Computed values

DFT-HSE06 run on Y₁₁W₁₂SiO₄₈ [P1] (remark: the magnetic order is undecided) finished: maximum local magnetic moment = 0.76 μ_B, saturation magnetic polarisation Js = 0.06 T, energetic preference for ferromagnetism over the lowest-lying alternative ordering = -1 meV per magnetic atom
r²SCAN+D4 run on V2O5 [P42/m] finished: average volume per atom = 11.2 Å3/atom; vs experiment: V2O5 (Pmmn): volume 12.91 Å³/atom (diffraction)
DFT-r2SCAN run on TaWC [P4/nmm] finished: incompressibility = 308 GPa
DFT-r2SCAN run on Ti2Cr2C3 [C2/m] finished: computed band gap = 0.00 eV